First-principles data

HSE06 predicts that TlBiSTe (R3m, No. 160) (same cell size and shape as KBiSTe) has a computed band-gap energy of 1.0 eV.
HSE06 gives GaB3P3Sb (Cm, No. 8) a computed band-gap energy of 0.8 eV.
PBEsol gives Ga2Al2BP5 (R3m, No. 160) ((10-10) plane strained biaxially by +1.5%, remaining dimensions unchanged) an energy difference ΔE with respect to the unstrained lattice of 5.902 meV/atom and a mean biaxial stress (tension positive) of 3.289 GPa.
MACE-MPA-0 (machine-learned potential) gives MgGa2Si2 (I4/mmm) a formation energy from the elements of 0.2 eV per atom.
DD-PBE0 predicts that GaAlAs2 (Pmn21, No. 31) has a computed band-gap energy of 1.7 eV.
TASK predicts that CeOHI (R-3m, No. 166) has a hole effective mass m_h* harmonically averaged over directions of 1.387 m₀.
HISS gives BaAgBi (P63/mmc, No. 194) a computed band-gap energy of 0.2 eV.
PBEsol predicts that Cd2PbS2Se (P1) has an effective mass of electrons of 0.23 m₀.
PBEsol predicts that NaAuBaTeSe (P2) (-2.4% uniaxial strain along [010], other dimensions held) (remark: without LO-TO splitting) has a maximum zone-center phonon frequency (no LO-TO splitting) of 228 cm⁻¹.
r2SCAN+rVV10 predicts that Al2BiSbO8 (Cmmm, No. 65) has a computed direct band gap of 1.056 eV.
r2SCAN+D3(BJ) gives Hf2ZrTe5Se (Cm, No. 8) a formation energy from the elements of -1.1 eV per atom.
HSE03 predicts that HfTiMnCo (P4mm, No. 99) has a lowest Γ-point phonon frequency excluding acoustic modes (imaginary reported as negative) of 121.7 cm⁻¹.
MS-PBEl predicts that HfRu2As2 (I4/mmm, No. 139) has a formation energy from the elements of -0.4 eV per atom.
mBEEF gives BaGaPO (P3m1, No. 156) a hole effective mass m_h* harmonically averaged over directions of 0.267 m₀.
GAM predicts that Co4Rh (I4/m, No. 87) has a mean atomic volume of 12 Å3/atom.
PET-OMAD-S+D3(BJ) (machine-learned potential) predicts that rhombohedral Bi2Se3 (-1.5% axial strain in the [0001] direction) has a mean atomic volume of 26 Å3/atom. In experiments on unstrained Bi2Se3 (R-3m), the volume is 28.38 Å³/atom (diffraction).
HISS gives MgBiO3 (R-3, No. 148) (-1% equibiaxial strain in (10-10)) a computed direct band gap of 3.268 eV, an energy difference ΔE with respect to the unstrained lattice of 2.252 meV/atom and a mean biaxial stress (tension positive) of -2.799 GPa.
HSE06 predicts that RbGaIn2Cl6 (R3, No. 146) has a computed direct band gap of 4.060 eV, a hole effective mass m_h* harmonically averaged over directions of 2.785 m₀, an elastic constant C11 of 14.36 GPa, an elastic constant C12 of 25.38 GPa, an elastic constant C13 of 12.20 GPa and an elastic constant C33 of 3.10 GPa.
WC gives gamma′-Ni3Al (+2.4% equibiaxial strain in (110)) (remark: doubtful: the smearing may have much effect on the result) a spin polarisation of the electronic states near the Fermi level of -36.48 % and a largest local magnetic moment (spin contribution) of 0.243 Bohr magnetons. As measured, unstrained Ni3Al (cubic Cu3Au type (L1_2), Pm-3m) has an ordered moment of 0.075 μB (for Ni, magnetisation).
rigid-ion Morse (force field) predicts that SrSc2O4 (Fd-3m, No. 227) has a mean atomic volume of 14 Å3/atom.
r²SCAN gives ZrNb4VN6 (R3) an electronic density of states near the Fermi level (within about 0.4 eV) of 0.309 states/eV per atom.
LDA gives La2W4PbSiGe2C2 (I4mm, No. 107) a computed band-gap energy of 0.0 eV.
GFN1-xTB (tight binding) gives B2PAs (P-4m2, No. 115) a lowest Γ-point phonon frequency excluding acoustic modes (imaginary reported as negative) of 218.7 cm⁻¹.
LDA predicts that HfSnS4 (P-3m1) (+0.5% biaxial strain in the (0001) plane) has a computed direct band gap of 1.473 eV.
HSE06 gives half-Heusler TaRuSb (+3.6% [001] uniaxial strain, lateral dimensions fixed) a computed direct band gap of 2.562 eV.
vdW-DF2 predicts that PbCdSnS3 (P3m1, No. 156) has a computed band-gap energy of 0.7 eV.
PBEsol gives HfSiO4 (I41/amd) (+2% biaxial strain in the (001) plane) a lowest Γ-point phonon frequency excluding acoustic modes (imaginary reported as negative) of 154.3 cm⁻¹, an average electronic part of the relative permittivity of 3.978, a directionally averaged long-wavelength refractive index of 1.995 and a linear birefringence (e-ray index minus o-ray index) of 0.071. Measurements on unstrained HfSiO4 (phase not stated) find an electronic permittivity of 3.8.
SevenNet-0 (machine-learned potential) gives NaRhF6 (R-3, No. 148) (-2.4% equibiaxial strain in (0001)) (remark: doubtful: it relaxed to a cell whose proportions differ from the given one's by over 8%) a lowest Γ-point phonon frequency excluding acoustic modes (imaginary reported as negative) of 44.11 cm⁻¹.
r2SCAN+rVV10 gives BS (R3m, No. 160) a formation energy from the elements of -0.5 eV per atom.
MS-PBEl gives VO3 (R-3m, No. 166) a magnetic moment of 0.0 Bohr magnetons per atom.
r²SCAN predicts that MgZn5Te6 (P3m1, No. 156) (-1.6% equibiaxial strain in (10-10)) has a lattice constant c of 21.13 Å, a theoretical density of 5.360 g/cm3, a mean nearest-neighbour distance of 2.634 Å, a minimum distance from Zn to its nearest neighbors of 2.620 Å, a distance from zinc to the furthest atom in its first coordination sphere of 2.661 Å and a (10-10) out-of-plane strain of 1.273 %.
MEAM (force field) predicts that Pt2Mo-type VNi2 (Immm, No. 71) (-2.4% equibiaxial strain in (001)) (remark: doubtful: it relaxed to a cell whose proportions differ from the given one's by over 8%) has an energy difference ΔE with respect to the unstrained lattice of 16.15 meV/atom and a mean biaxial stress (tension positive) of -8.825 GPa.